First-principles data

Bi3Te2Cl10 in P-1 / r2SCAN+rVV10 / normalized first moment of the occupied Te 5p projected density of states about the VBM -2.22 eV / 3p orbital population per Cl atom (occupied states) 5.5 / normalized first moment of the occupied Cl 3p projected density of states about the VBM -2.29 eV
PrBi in Fm-3m / r2SCAN+rVV10 / 5d orbital population per Pr atom (occupied states) 2.0 / 6s orbital population per Bi atom (occupied states) 1.6 / E_F-referenced center of mass of the occupied Bi 6s partial DOS -10.52 eV / 6p orbital population per Bi atom (occupied states) 3.8 / E_F-referenced center of mass of the occupied Bi 6p partial DOS -1.99 eV
triclinic C22H32NiO4P2S4 in P-1, No. 2 / r2SCAN+rVV10 / pressure coefficient of the band gap dE_g/dP 34.8 meV/GPa / theoretical V(dE_g/dV) -0.31 eV / theoretical volume deformation potential of the minimum direct band gap -0.29 eV / bulk modulus of elasticity 8.8 GPa
CaCoGe2O6 in C2/c / r2SCAN+U / 3d orbital population per Co atom (occupied states) 7.2 / normalized first moment of the occupied Co 3d projected density of states about the VBM -2.31 eV / 4s orbital population per Ge atom (occupied states) 0.5 / normalized first moment of the occupied Ge 4s projected density of states about the VBM -8.28 eV / 4p orbital population per Ge atom (occupied states) 1.0 / normalized first moment of the occupied Ge 4p projected density of states about the VBM -5.25 eV
half-Heusler TiIrSb / r2SCAN / theoretical minimum direct band gap 1.95 eV / theoretical E_g (with SOC) 0.94 eV [lab value: smallest direct gap 2.4 eV (powder, diffuse reflectance), optical gap 2.4 eV (diffuse reflectance)]
orthorhombic Sr5Au6 in Cmmm, No. 65 / r2SCAN / DOS(E_F) (with SOC) 0.43 per eV per atom
hexagonal Ni2TiGa in P63/mmc, No. 194 / r2SCAN / theoretical band-gap energy 0.00 eV
monoclinic CrTc2O8 in C2/m, No. 12 / r2SCAN+rVV10 / atomic volume 13.4 Å3/atom
tetragonal Y4SnBi2 in I-42d, No. 122 / r2SCAN+rVV10 / 6s orbital population per Bi atom (occupied states) 1.6 / E_F-referenced center of mass of the occupied Bi 6s partial DOS -11.39 eV / 6p orbital population per Bi atom (occupied states) 3.8 / E_F-referenced center of mass of the occupied Bi 6p partial DOS -2.95 eV
orthorhombic NbVW in Cmme, No. 67 / r2SCAN / atomic volume 15.7 Å3/atom
C11H8BrN3O3 in P21 / r2SCAN+rVV10 / average QTAIM atomic volume of C 9.3 Å^3 / average QTAIM atomic volume of H 5.2 Å^3 / average QTAIM atomic volume of O 15.9 Å^3 / average QTAIM atomic volume of N 15.4 Å^3 / average QTAIM atomic volume of Br 36.4 Å^3
NaTl2PSe4 in I-42m / r2SCAN+rVV10 / mean atoms-in-molecules (AIM) charge on Na 0.85 e / mean atoms-in-molecules (AIM) charge on Tl 0.55 e / mean atoms-in-molecules (AIM) charge on P 0.52 e / mean atoms-in-molecules (AIM) charge on Se -0.61 e
hexagonal Zr3Ni2AuAl3 in P-62m, No. 189 / r2SCAN / 4d orbital population per Zr atom (occupied states) 3.1 / E_F-referenced center of mass of the occupied Zr 4d partial DOS -2.14 eV / 3d orbital population per Ni atom (occupied states) 8.8 / E_F-referenced center of mass of the occupied Ni 3d partial DOS -2.19 eV / 5d orbital population per Au atom (occupied states) 9.4 / E_F-referenced center of mass of the occupied Au 5d partial DOS -6.43 eV
monoclinic Ag6In3Al in P21/m, No. 11 / r2SCAN / mean atoms-in-molecules (AIM) charge on Ag -0.27 e / mean atoms-in-molecules (AIM) charge on In 0.23 e / mean atoms-in-molecules (AIM) charge on Al 0.94 e
monoclinic Zr8Co2Ru in C2/m, No. 12 / r2SCAN / reflectivity (450 nm) 55 % / reflectivity (550 nm) 55 % / reflectivity (633 nm) 57 % / reflectivity (650 nm) 57 %
tetragonal VFe6Si in P4/mmm, No. 123 / r2SCAN / DOS at the Fermi level 0.72 per eV per atom
tetragonal NiRh5Pt4 in P4/mmm, No. 123 / r2SCAN / E_form -0.01 eV per atom
monoclinic C11H13BrN2O in P21, No. 4 / r2SCAN+rVV10 / average QTAIM atomic volume of C 9.6 Å^3 / average QTAIM atomic volume of H 6.1 Å^3 / average QTAIM atomic volume of O 18.0 Å^3 / average QTAIM atomic volume of N 13.8 Å^3 / average QTAIM atomic volume of Br 35.5 Å^3
monoclinic Ag3BrCl3 in P21/m, No. 11 / r2SCAN+rVV10 / ω_p 2.10 eV / RMS Fermi velocity 2.45 ×10⁵ m/s / product of electrical resistivity ρ and carrier mean free path λ 32.2 ×10⁻¹⁶ Ω m² / lowest free-carrier plasma energy 0.76 eV / Drude plasma energy (maximum over directions) 3.39 eV / resistivity–mean free path product along the best axis 12.9 ×10⁻¹⁶ Ω m²
orthorhombic TbIrGe2 in Immm, No. 71 / r2SCAN / mean atoms-in-molecules (AIM) charge on Tb 1.64 e / mean atoms-in-molecules (AIM) charge on Ir -1.36 e / mean atoms-in-molecules (AIM) charge on Ge -0.14 e
LiCa3RuO6 in R-3c / r2SCAN / effective mass of conduction electrons within the a–b plane 4.7 m₀ / electron effective mass along [001] 5.0 m₀
tetragonal BaIr2Zn2 in I4/mmm, No. 139, 193Ir Mössbauer resonance / r2SCAN / Ir isomer shift δ (vs. Ir metal) 1.70 mm/s
monoclinic Pd8AsP2 in Cm, No. 8 / r2SCAN / V_zz(As) 6.40 ×10²¹ V/m² / asymmetry parameter η of the As EFG tensor 0.08 / unsigned quadrupole coupling constant (QCC) of As 48.2 MHz / highest nuclear quadrupole resonance frequency of arsenic 24.1 MHz / V_zz(P) -1.30 ×10²¹ V/m² / asymmetry parameter η of the P EFG tensor 0.28
monoclinic Ba4GaBi in C2/c, No. 15 / r2SCAN / 6s orbital population per Bi atom (occupied states) 1.9 / E_F-referenced center of mass of the occupied Bi 6s partial DOS -10.41 eV / 6p orbital population per Bi atom (occupied states) 4.9 / E_F-referenced center of mass of the occupied Bi 6p partial DOS -1.99 eV